Calculated properties

tetragonal ordered Nb₀.₂Ta₀.₈ [I4/mmm] by DFT (PBEsol) → density of states within about 0.2 eV of the Fermi level 1.339 states/eV per atom, shear modulus (Hill average) 60.51 GPa, Young's modulus (Hill average) 165.1 GPa, elastic constant C11 282.1 GPa, elastic constant C12 159.8 GPa, elastic constant C13 165.5 GPa
hexagonal Sc₃Ir₂In₃ [P6̄2m] by DFT-LDA → density of states within about 0.2 eV of the Fermi level 0.596 states/eV per atom
Ta2VCo2Mo [C2/m] by optPBE-vdW → density of states within about 0.2 eV of the Fermi level 1.340 states/eV per atom
monoclinic ordered LaAl₀.₂₅Ga₀.₇₅ [Cm], ε_biax = +2% in the (001) plane, all other strains zero by r2SCAN meta-GGA → density of states within about 0.2 eV of the Fermi level 0.832 states/eV per atom, energy relative to the unstrained cell 7.525 meV/atom, mean in-plane stress, positive in tension 2.061 GPa
orthorhombic TaSi₂ [Cmcm] by DFT-LDA → density of states within about 0.2 eV of the Fermi level 0.404 states/eV per atom
cubic TaAlAg₄ [F4̄3m] by HISS → density of states within about 0.2 eV of the Fermi level 0.909 states/eV per atom
tetragonal ScPd₄InGa₂ [P4/mmm] by rev-vdW-DF2 → density of states within about 0.2 eV of the Fermi level 0.460 states/eV per atom
Sc2AgGa3 [Pmm2], at 16 GPa by BLYP → density of states within about 0.2 eV of the Fermi level 0.560 states/eV per atom
Li3BiTe4 [Cmmm] by r2SCAN meta-GGA → density of states within about 0.2 eV of the Fermi level 0.183 states/eV per atom
MoNi4 [I4/m] by HSE06 hybrid DFT → density of states within about 0.2 eV of the Fermi level 0.616 states/eV per atom
SnNI [P4/nmm] by vdW-DF2 → density of states within about 0.2 eV of the Fermi level 0.878 states/eV per atom
CoSi [P63/mmc] by MS-B86bl → density of states within about 0.2 eV of the Fermi level 0.489 states/eV per atom, mean Fermi velocity 5.608 10⁵ m/s
GdSnN [P4/nmm] by optB86b-vdW+U → density of states within about 0.2 eV of the Fermi level 0.511 states/eV per atom, spin polarisation near the Fermi level 8.08 %, largest spin moment on one atom 6.828 μB
hexagonal Hf₂SiO [P6₃/mmc], biaxial ε_∥ = +1%, (0001) plane by DFT (PBEsol) → density of states within about 0.2 eV of the Fermi level 0.301 states/eV per atom, energy relative to the unstrained cell 1.863 meV/atom, mean in-plane stress, positive in tension 1.966 GPa
orthorhombic PtSnSb [Pmn2₁] by DFT-LDA → density of states within about 0.2 eV of the Fermi level 0.339 states/eV per atom
CaIrCoSi2 [I-4m2] by vdW-DF2 → density of states within about 0.2 eV of the Fermi level 0.383 states/eV per atom, shear modulus (Hill average) 68.57 GPa, Young's modulus (Hill average) 169.5 GPa, elastic constant C11 203.1 GPa, elastic constant C12 76.21 GPa, elastic constant C13 59.99 GPa
MgPd5Se [P4/mmm] by optB86b-vdW → density of states within about 0.2 eV of the Fermi level 0.306 states/eV per atom
tetragonal ZrRh₂Pd [P4/mmm], in the unit cell of TiRh₂Pd by HSE06 hybrid DFT → density of states within about 0.2 eV of the Fermi level 0.578 states/eV per atom, mean Fermi velocity 5.551 10⁵ m/s
FeIr7 [Fm-3m] by r2SCAN+SOC (remark: not the ground state; doubtful) → density of states within about 0.2 eV of the Fermi level 0.794 states/eV per atom
rhombohedral RuCuAl₂ [R3m] by DFT (PBEsol) → density of states within about 0.2 eV of the Fermi level 0.519 states/eV per atom, shear modulus (Hill average) 65.07 GPa, Young's modulus (Hill average) 170.5 GPa, elastic constant C11 225.3 GPa, elastic constant C12 102.0 GPa, elastic constant C13 103.3 GPa
tetragonal VMnAl [I4mm] by SCAN+rVV10 → density of states within about 0.2 eV of the Fermi level 0.876 states/eV per atom, mean Fermi velocity 2.557 10⁵ m/s
tetragonal NaMnSb [P4/nmm] by PBEsol+SOC (remark: not the ground state) → density of states within about 0.2 eV of the Fermi level 0.659 states/eV per atom, largest spin moment on one atom 3.756 μB, largest orbital moment on one atom, in size 0.050 μB; vs expt.: ordered moment = 4.08 μB (powder, for Mn, 24 K, neutron diffraction)
hexagonal Mn₅Co [P6̄2m] by HSE06 hybrid DFT → density of states within about 0.2 eV of the Fermi level 0.860 states/eV per atom
delta′-Ti2N [I41/amd], +1% biaxial strain in the (001) plane by MN15-L → density of states within about 0.2 eV of the Fermi level 0.387 states/eV per atom